Calculated properties

We ran r²SCAN0 on calomel (HgCl) (at the r2SCAN+rVV10 geometry) and found that its calculated least direct gap is 4.84 eV. We ran r²SCANh on trigonal S1 Se1 Zr1 in No. 156 (at the r2SCAN+rVV10 geometry) and found that its calculated least direct gap is 2.09 eV. We ran HSE06+D3 on TlInP2Se6 in P-1 (remark: D3 may have made this false) and found that its calculated least direct gap is 2.33 eV. We ran rev-vdW-DF2 on Ruddlesden-Popper Sr2TiO4 and found that its calculated least direct gap is 2.15 eV. When tetragonal SrMoO4 (r²SCAN-relaxed geometry) is calculated with mBJ, the calculated least direct gap is 4.41 eV. In the lab, S4 Tl3 V1 (I-43m) shows a band gap of 1.76 eV (cubic, photoconductivity). We ran CAM-B3LYP on cubic S4 Tl3 V1 in No. 217 (at the r2SCAN+rVV10 geometry) and found that its calculated least direct gap is 5.44 eV. In the lab, Ba5Nb4O15 (P-3m1) shows a smallest direct gap of 3.9 eV (powder, diffuse reflectance). When Ba5Nb4O15 in P-3m1 is calculated with SCAN, the calculated least direct gap is 3.22 eV. As measured, RuS2 (Pa-3) has a smallest direct gap of 1.85 eV. When pyrite-type RuS2 in No. 205 is calculated with revPBE, the calculated least direct gap is 0.84 eV. In experiments on Ba3 Se9 Ta2 (P21/c), the band gap is 1.6 eV (monoclinic Ba3TM2Se9 type, powder, 298 K, UV-vis diffuse reflectance). We ran HSE06+D3 on monoclinic Ba3 Se9 Ta2 in No. 14 and found that its calculated least direct gap is 1.71 eV. We ran G0W0 from HSE06 on cubic H1 Li1 in No. 225 (r²SCAN-relaxed geometry) and found that its calculated least direct gap is 5.57 eV. We ran LAK on wolframite InTaO4 and found that its calculated least direct gap is 4.58 eV. In the lab, ReSi1.75 (alloy, triclinic, P1) shows a smallest direct gap of 0.36 eV (298 K, optical measurements). When monoclinic Re4 Si7 in No. 8 (at the HSE06 geometry) is calculated with G0W0 from HSE06, the calculated least direct gap is 0.44 eV. Measurements on LiCaAlF6 (P-31c) find a band gap of 12.65 eV (single crystal, synchrotron VUV reflection and luminescence excitation spectra). When LiCaAlF6 in P-31c is calculated with r²SCAN0, the calculated least direct gap is 11.66 eV. Experimentally, Cu3 K1 S2 (C2/m) has a band gap of 1.46 eV (powder, UV-vis absorption). When monoclinic Cu3 K1 S2 in No. 12 is calculated with HSE, the calculated least direct gap is 1.58 eV. In experiments on Mg2GeSe4 (Pnma), the band gap is 2.02 eV (orthorhombic, single crystal). We ran B3LYP on olivine-type Mg2GeSe4 and found that its calculated least direct gap is 2.80 eV. In the lab, BiSCl (Pnma) shows a band gap of 1.89 eV (experimental value quoted from Springer Materials). We ran DD-RSH-CAM with spin-orbit coupling on demicheleite-(Cl) (BiSCl) in Pnma (on the r2SCAN+rVV10 structure) and found that its calculated least direct gap is 2.32 eV. Measurements on Ga4 Se7 Sn1 (Pc) find a band gap of 2.55 eV. We ran LC-ωPBE on monoclinic Ga4 Se7 Sn1 in No. 7 (at the r2SCAN+rVV10 geometry) and found that its calculated least direct gap is 7.26 eV. When Cs2NaBiCl6 in Fm-3m is calculated with PBE0, the calculated least direct gap is 5.55 eV. As measured, Si (Fd-3m) has a smallest direct gap of 3.4 eV (298 K, at Γ). When diamond cubic Si in No. 227 (r²SCAN-relaxed geometry) is calculated with evGW0, the calculated least direct gap is 3.46 eV. Experimentally, Ca1 O1 S1 Zn1 (P63mc) has a band gap of 3.7 eV (hexagonal). We ran r²SCANh on hexagonal Ca1 O1 S1 Zn1 in No. 186 (r²SCAN-relaxed geometry) and found that its calculated least direct gap is 4.07 eV. As measured, Sr2CdGe2OS6 (P-421m) has a band gap of 3.13 eV (powder, 295 K, diffuse reflectance). When melilite-type Sr2CdGe2OS6 (r²SCAN-relaxed geometry) is calculated with HSE06 with spin-orbit coupling, the calculated least direct gap is 3.62 eV. When monoclinic Cl5 Ta1 in No. 12 is calculated with B3LYP (remark: it relaxed far from the starting structure), the calculated least direct gap is 4.47 eV. We ran optB86b-vdW on cubic N2 O6 Sr1 in No. 205 and found that its calculated least direct gap is 3.78 eV. When orthorhombic Bi1 Eu1 O9 W2 in No. 62 is calculated with PBE0, the calculated least direct gap is 3.57 eV. When trigonal Ca1 P2 Zn2 in No. 164 (r²SCAN-relaxed geometry) is calculated with r²SCANh, the calculated least direct gap is 1.97 eV. In experiments on Ga1 Gd4 S9 Sb1 (Aea2), the band gap is 2.41 eV (orthorhombic). When orthorhombic Ga1 Gd4 S9 Sb1 in No. 41 (r²SCAN-relaxed geometry) is calculated with CAM-B3LYP, the calculated least direct gap is 5.97 eV. We ran HSE on trigonal Ag2 Rb1 S4 Sb1 in No. 154 and found that its calculated least direct gap is 1.99 eV. When monoclinic B3 Cd4 Lu1 O10 in No. 8 is calculated with r²SCANh, the calculated least direct gap is 3.67 eV. When Li2PbGeS4 in I-42m (on the r2SCAN structure) is calculated with r²SCANh, the calculated least direct gap is 3.21 eV. We ran r²SCAN+rVV10 on α-Sr3(PO4)2 in No. 166 and found that its calculated least direct gap is 6.63 eV. We ran HSE on pyrite-type MnSe2 and found that its calculated least direct gap is 1.99 eV. We ran G0W0 from r²SCAN, plus r²SCAN's shift by spin-orbit coupling on CsYTe3O8 in R-3 (on the r2SCAN structure) and found that its calculated least direct gap is 5.36 eV.